Calculated properties

YSc2N3 (space group P-3m1, No. 164) by PET-MAD-S 1.6 (machine-learned potential) → energy of formation -2.10 eV per atom
GeSi5N8 (space group R-3m), at 6 GPa by PBE+D3(BJ) → theoretical smallest direct gap 2.480 eV
TiNb5C5 (space group Cm) by DFT-PBEsol → density of states within about 0.4 eV of the Fermi level 0.295 states/eV per atom
HfZrC2 (space group Fd-3m) by DFT-PBEsol → density of states within about 0.4 eV of the Fermi level 0.155 states/eV per atom, energy relative to the R-3m order -0.001 meV/atom
PrBa2SbO6 (space group Fm-3m, No. 225) by DFT (r2SCAN) (remark: doubtful: the average over energy may be far from the value at the Fermi level itself, and can even change the other way) → density of states within about 0.2 eV of the Fermi level 0.529 states/eV per atom
CoKF3 (space group P4/mmm, No. 123), -2% uniaxial strain along [100] by AM05 → density of states within about 0.4 eV of the Fermi level 0.699 states/eV per atom, largest spin moment on one atom 2.620 μB, energy relative to the unstrained cell 1.271 meV/atom, uniaxial stress, positive in tension -2.069 GPa [measured: unstrained CoKF3 (P4/mmm): ordered moment 3.33 μB (powder, for Co, neutron diffraction)]
TiZrPb2O6 (space group Pmm2, No. 25) by PW91 (remark: doubtful) → hole mass (harmonic mean over directions) 0.567 m_e
Ta2ScYO8 (space group P2, No. 3) by HSE03 → theoretical band gap 5.51 eV
MnPtSTe (space group R3m, No. 160) by rev-vdW-DF2 → energy of formation -0.17 eV per atom
Al3Co (space group R-3m, No. 166) by MACE-MPA-0 (machine-learned potential) → lowest optical phonon at the zone centre (negative if imaginary) 94.80 cm⁻¹
MoSeTe (space group P-6m2, No. 187), P-6m2 order with 7% unlike pairs by rev-vdW-DF2 → hole mass (harmonic mean over directions) 0.983 m_e, energy relative to the P-6m2 order with 0% unlike pairs 0.137 meV/atom
YTaO4 (space group P21/c) by DFT-PBEsol → energy of formation -3.26 eV per atom [measured: YTaO4 (M' monoclinic, P2/c): formation enthalpy -2067 kJ/mol (powder, 298 K, oxide melt solution calorimetry with literature oxide enthalpies)]
Cd2Cu3Co3N2 (space group P-4m2, No. 115), +0.8% biaxial strain in the (001) plane by DFT-PBEsol → density of states within about 0.2 eV of the Fermi level 0.432 states/eV per atom, spin polarisation near the Fermi level -15.77 %, largest spin moment on one atom 0.893 μB, energy relative to the unstrained cell 1.358 meV/atom, mean in-plane stress, positive in tension 2.423 GPa
Ni5Co4Fe3 (space group Pmm2, No. 25) by DFT (r2SCAN) → net moment 1.56 μB per atom
FeLa2O4 (space group I4/mmm, No. 139) by DFT-PBEsol → energy of formation -2.71 eV per atom
Ca5Cl2Br8 (space group P4/n, No. 85) by r2SCAN+rVV10 → hole mass (harmonic mean over directions) 2.644 m_e
Sn5Si3 (space group P-43m), on the lattice of Sn5Ge3 by DFT-PBEsol → mean distance to the nearest neighbour 2.679 Å, mean distance from the Si site to its 4 nearest neighbours 2.662 Å
ZnMg6S7 (space group R-3m, No. 166), +1.5% uniaxial strain along [0001], other dimensions held by DFT-PBE → mean distance to the nearest neighbour 2.612 Å, shortest distance from Mg to its first shell of neighbours 2.620 Å, longest distance from Mg to its first shell of neighbours 2.630 Å
Y2O3 (space group Pccn, No. 56) by DFT-PBEsol → volume 14.4 Å³ per atom [measured: Y2O3 (Ia-3): volume 14.90 Å³/atom (295 K, diffraction)]
ReMoSe4 (space group P-6m2, No. 187) by PBE+D3(BJ) → volume 19.3 Å³ per atom
Al2BiLaO6 (space group R32, No. 155) by DFT (LDA) → hole mass (harmonic mean over directions) 1.657 m_e
Ga2Ni9Nb (space group P4/mmm, No. 123), -1% biaxial strain in the (001) plane by PW91 (remark: doubtful: the average over energy may be far from the value at the Fermi level itself, and can even change the other way) → density of states within about 0.4 eV of the Fermi level 0.536 states/eV per atom
AlZnMn2 (space group P4/mmm, No. 123), -1.6% uniaxial strain along [001] by DFT-PBEsol → mean transverse strain 0.570 %
NiZrC2 (space group Pnma, No. 62) by DFT-PBE → energy of formation 0.13 eV per atom
Ge3N4 (space group P31c, No. 159), -0.8% biaxial strain in the (0001) plane by PET-OMAD-S (machine-learned potential) → volume 12.3 Å³ per atom
Ru4GeSi3 (space group R3) by PET-OMat-S (machine-learned potential) → elastic constant C44 74.20 GPa
Sn2AuPd5 (space group Amm2, No. 38) by DFT-PBE → density of states within about 0.2 eV of the Fermi level 0.416 states/eV per atom
rock-salt HfN by DFT-PBEsol → density of states within about 0.2 eV of the Fermi level 0.301 states/eV per atom, mean Fermi velocity 10.95 10⁵ m/s, shear modulus (Hill average) 173.0 GPa, Young's modulus (Hill average) 433.8 GPa, elastic constant C11 655.1 GPa, elastic constant C12 112.9 GPa [measured: shear modulus 141 GPa (isotropic average), Young's modulus 498 GPa (rock salt, orientation average from single-crystal elastic constants), C11 679 GPa (295 K, neutron scattering), C12 119 GPa (295 K, neutron scattering)]
AlRhMnTa (space group F-43m, No. 216), on the lattice of TaMnCoAl by PET-OMat-S (machine-learned potential) → shear modulus (Hill average) 144.4 GPa, Young's modulus (Hill average) 372.4 GPa, elastic constant C11 484.9 GPa, elastic constant C12 199.3 GPa, elastic constant C44 145.5 GPa, Poisson's ratio (Hill average) 0.289
ZnC2Se2 (space group Pc, No. 7), at 8 GPa by DFT (LDA) → theoretical band gap 0.00 eV
Ir3CoZr4Sb4 (space group P-43m, No. 215) by DFT-PBEsol → shear modulus (Hill average) 76.66 GPa, Young's modulus (Hill average) 198.4 GPa, elastic constant C11 262.9 GPa, elastic constant C12 109.1 GPa, elastic constant C44 76.50 GPa
ZrFeAgF7 (space group Cmcm, No. 63) by PBE+U → volume 14.6 Å³ per atom